Simulation summary

DFT (PBEsol) predicts that cristobalite-type boron arsenate (under 5 GPa) (remark: without LO-TO splitting) has a maximum zone-center phonon frequency (no LO-TO splitting) of 946 cm⁻¹.
DFT (PBEsol) gives HgNa2I4 (P-42m) a formation enthalpy of -0.96 eV per atom.
DFT (PBEsol) gives AlCo2Nb (P4/mmm) (remark: doubtful) an electron-phonon resistivity at 300 K of 17.9 μΩ cm.
PET-OMat-S (machine-learned potential) predicts that zinc-blende ZnS (F-43m) has a cell volume per atom of 20.2 Å3/atom. As measured, it has a volume of 19.09 Å³/atom (diffraction).